Simulation summary

## TiS2 (P-3m1)
GFN1-xTB (tight binding) results
remark: doubtful: it relaxed to a cell whose proportions differ from the given one's by over 8%
volume: 17.3 Å³ per atom
measured: volume = 19.14 Å³/atom (diffraction)

## Na2Cr2B2O7 (P21/m)
PBE+U results
magnetic moment: 0.46 μB per atom

## orthorhombic Mo3WTe8 (Pmm2, #25), biaxially strained by +0.8% in the (010) plane
rev-vdW-DF2 results
hole mass (harmonic mean over directions): 1.410 m_e
energy relative to the unstrained cell: 1.419 meV/atom
mean in-plane stress, positive in tension: 1.174 GPa

## cubic Co4CdMgO8 (F-43m, #216), biaxially strained by +1.5% in the (110) plane
CHGNet 0.3.0 (machine-learned potential) results
volume: 10.6 Å³ per atom

## triclinic NbLi4KO5 (P-1, #2), biaxially strained by +1.5% in the (001) plane
PBEsol results
longest distance from Li to its first shell of neighbours: 2.172 Å
strain normal to the (001) plane: -0.869 %

## cubic RuZrBa2O6 (Fm-3m, #225)
PBEsol results
magnetic moment: 0.20 μB per atom

## tetragonal MnBaSb2 (I4/mmm, #139), biaxially strained by +2% in the (001) plane
PBEsol results
lattice constant a: 4.466 Å
lattice constant c: 23.54 Å
density: 6.167 g/cm³
mean distance to the nearest neighbour: 3.021 Å
shortest distance from Mn to its first shell of neighbours: 2.697 Å
longest distance from Mn to its first shell of neighbours: 2.697 Å
measured: unstrained MnBaSb2 (D023, I4/mmm): a = 4.53, c = 24.34 Å

## tetragonal NbTiS4 (I4_1/a, #88)
PBEsol results
remark: doubtful
density of states within about 0.4 eV of the Fermi level: 0.532 states/eV per atom
spin polarisation near the Fermi level: 38.73 %
largest spin moment on one atom: 0.457 μB

## trigonal ScGe2SbTe5 (P3m1, #156)
rev-vdW-DF2 results
computed smallest direct gap: 0.422 eV

## monoclinic Ge2Si5 (Cm, #8), at 3 GPa
Tersoff (force field) results
volume: 20.1 Å³ per atom

## Zintl phase sodium thallide, biaxially strained by +2% in the (110) plane
PBE+D4 results
volume: 28.2 Å³ per atom
measured: unstrained NaTl (Fd-3m): volume = 26.19 Å³/atom (diffraction)

## trigonal WSiC2 (P3m1, #156)
PBE results
density of states within about 0.2 eV of the Fermi level: 0.268 states/eV per atom
mean Fermi velocity: 4.617 10⁵ m/s

## Lu2HfSiO7 (Cm)
PBE results
formation energy: -3.33 eV per atom

## rock-salt zinc oxide, biaxially strained by +0.5% in the (001) plane
PBEsol results
remark: without LO-TO splitting
highest zone-center phonon: 258 cm⁻¹
measured: ZnO (P63mc): highest zone-centre phonon = 552 cm⁻¹ (the silent B1 mode, at 10 K, by inelastic neutron scattering, on a single crystal)

## hexagonal CdSiN2 (P-6m2, #187), lattice parameters set to ZnSiN2 values
r2SCAN results
mean distance to the nearest neighbour: 1.911 Å
mean distance from the Cd site to its 5 nearest neighbours: 1.989 Å

## GePtF6 (R-3m)
PBE0@PBE results
computed smallest direct gap: 4.766 eV

## orthorhombic Co3Mo3Ta2 (Amm2, #38), at 10 GPa
PBE results
longest distance from Co to its first shell of neighbours: 3.082 Å
change in volume: -4.079 %

## trigonal MoVP2 (P3m1, #156)
PBE results
formation energy: -0.75 eV per atom

## LiGaS2 (R3m)
PBEsol+D3 results
electron effective mass: 0.35 electron masses

## monoclinic MoWO6 (P2_1/m, #11), biaxially strained by -1% in the (001) plane
rVV10 results
longest distance from Mo to its first shell of neighbours: 2.094 Å
strain normal to the (001) plane: 1.599 %

## trigonal Sn3S2Se4 (P-3m1, #164)
PBE+D3(BJ) results
density: 5.536 g/cm³
mean distance to the nearest neighbour: 2.672 Å
lattice constant a: 3.783 Å
lattice constant c: 17.82 Å
mean distance from the Sn site to its 6 nearest neighbours: 2.682 Å

## orthorhombic Ti2HfBa3O9 (Amm2, #38)
SevenNet-l3i5+D3(BJ) (machine-learned potential) results
lowest optical phonon at the zone centre (negative if imaginary): 80.51 cm⁻¹

## tetragonal CdTi (P4/nmm, #129)
WC results
density of states within about 0.2 eV of the Fermi level: 0.616 states/eV per atom
mean Fermi velocity: 3.572 10⁵ m/s

## rhombohedral AgInSe2 (silver indium selenide) (R-3m, #166), +2.4% uniaxial deformation along [1-100]
PBEsol results
lattice constant c: 19.18 Å
density: 7.237 g/cm³
mean distance to the nearest neighbour: 2.780 Å
shortest distance from In to its first shell of neighbours: 2.789 Å
longest distance from In to its first shell of neighbours: 2.822 Å
mean transverse strain: -0.828 %
measured: AgInSe2 (α-NaFeO2 type, R-3m): a = 3.947, c = 19.884 Å (300 K, high-pressure phase, metastable at 1 bar); unstrained AgInSe2 (chalcopyrite, I-42d): density = 5.81 g/cm³ (X-ray)